Simulation summary

| Formula | Space group | System | Method | Remark | Calculated band gap [eV] | experiment |
|---|---|---|---|---|---|---|
| Ge3C | P6_3mc | (10-10)-oriented surface, 15.6 Å thick layer | GGA-PBEsol | - | 0.00 | - |
| tetragonal Bi2Pd | - | (1 0 0)-oriented surface, 5.0 Å thick layer | GGA-PBE | - | 0.00 | bulk Bi2Pd (β, I4/mmm): band gap 0 eV (a metal, no gap) |
| ordered MoSe0.5Te1.5 | P2_1/m | 2D sheet, 2-layer stack | r2SCAN+rVV10 | - | 0.95 | - |
| rutile RuO2 | - | (0 0 1)-oriented surface, 10.8 Å thick layer | rev-vdW-DF2 | - | 0.00 | bulk RuO2 (P42/mnm): band gap 0 eV (a metal, no gap) |
| RuSeTe | Pmn21 | (100) surface, 9.9 Å film | BLYP | doubtful: the gap is so narrow that the bands may be crossed or inverted | 0.04 | - |
| Nb2C | P-3m1 | (10-10) surface, 10.8 Å film | GGA-PBE | - | 0.00 | bulk NbC0.5 (alloy, orthorhombic): band gap 0 eV (a metal, no gap) |
| Ba6SiGeI4 | Fdd2 | (010) surface, 7.1 Å film | HSE06@PBE | - | 0.97 | - |
| pyrite-type SiP2 | Pa-3 | (0 0 1)-oriented surface, 11.4 Å thick layer | MS2 | doubtful: so small a gap may close between the k-points | 0.02 | bulk SiP2 (phase not stated): band gap 2.0 eV |